crystal  symmetry  system  method  result  expt.
BiInS3  P2_1/m  -  r2SCAN+rVV10  bulk modulus 41 GPa  -
ScCu3Al2  P6_3/mmc  (10-12) surface  r²SCAN  E_vac − EF 4.01 eV  -
Sc5P3  P6_3/mcm  -  r²SCAN  mean atomic volume 18.0 Å^3/atom  -
CaNiGe2O6  C2/c  -  r2SCAN+U  ΔEf -2.16 eV per atom  -
Ta3O7F  Cmmm  -  r2SCAN+D4  net magnetic moment μ 0.00 Bohr magnetons per atom  -
MgBe2Te3  Cc  temperature: 300  Boltzmann equation in the hybrid HSE06  mean phonon thermal conductivity at room temperature from Boltzmann transport with the HSE06 hybrid functional 16.18 W/m·K; LTC in the most thermally resistive direction at room temperature from the phonon Boltzmann equation at the HSE06 level 15.44 W/m·K; max/min LTC anisotropy at room temperature (DFT-HSE06 + BTE) 1.08; average phonon broadening relative to mode frequency at room temperature from the BTE with the HSE06 hybrid functional 0.51 %  -
Ti3CBi  Cmcm  -  the Boltzmann equation for a metal (on r2SCAN's electron-phonon coupling, with PBEsol's spin-orbit correction)  r2SCAN electron mean free path at room temperature, including any spin-orbit correction 3.6 nm; phonon-limited electrical resistivity at room temperature (r2SCAN, including any spin-orbit correction) 55.30 μΩ-cm; r2SCAN resistivity of a square wire of width 8 nm at room temperature, including any spin-orbit correction 38.0 μΩ-cm; Drude relaxation time at room temperature 10.61 fs; resistivity anisotropy ρ_max/ρ_min (r2SCAN, with any spin-orbit correction) 5.19; minimum over directions of the phonon-limited resistivity ρ at room temperature (r2SCAN, with SOC correction if any) 31.17 μΩ-cm  -
W2AlB2  P4/mbm  (310) surface  r²SCAN  surface energy γ 2.87 J/m²  -
Zr5O2N5  C2/m  (20-3) surface  r²SCAN  surface energy γ 1.56 J/m²  -
elpasolite Cs2KCuF6  -  -  r2SCAN+U  crystal density 4.48 g/cm3; signed distance to the hull of all other phases (positive above) -43 meV/atom  -
Sc2Pt  Pnma  -  r²SCAN  crystal density 7.75 g/cm3; signed distance to the hull of all other phases (positive above) -56 meV/atom; E_coh per atom 5.63 eV per atom; density of states at the Fermi level 0.96 per eV per atom  -
BiSnSbO6  P312  -  G0W0 with spin-orbit coupling  theoretical E_gap 3.56 eV  BiSnSbO6 (cubic pyrochlore, Fd-3m): band gap = 2.83 eV (powder, UV-vis diffuse reflectance)
Mn6Co5Ge  Pmmm  -  r²SCAN  max. atomic moment 3.32 μ_B; magnetic polarization J 1.54 T; abs(P(EF)) 95 %; energy of the lowest non-ferromagnetic order relative to the ferromagnetic state -109 meV per magnetic atom  -
AcMg9Ag2  I4_1/amd  -  r²SCAN  crystal density 3.97 g/cm3; signed distance to the hull of all other phases (positive above) -12 meV/atom; E_coh per atom 2.22 eV per atom; density of states at the Fermi level 0.38 per eV per atom  -
InTaS2  P-6m2  -  r²SCAN  transport spin polarization (negative if minority spins dominate) 0.00 %; min. plasma freq. over all directions 2.86 eV; largest principal plasma frequency 4.04 eV; ρλ product 21.9 10⁻¹⁶ Ω m²; best-axis ρλ product 18.1 10⁻¹⁶ Ω m²; resistivity–mean free path product along the least favorable axis 38.0 10⁻¹⁶ Ω m²  -
arsenopyrite-type iridium dinitride  -  -  HSE06  highest principal lattice thermal conductivity at room temperature from the Peierls–Boltzmann equation with the HSE06 hybrid functional 199.49 W/m·K  -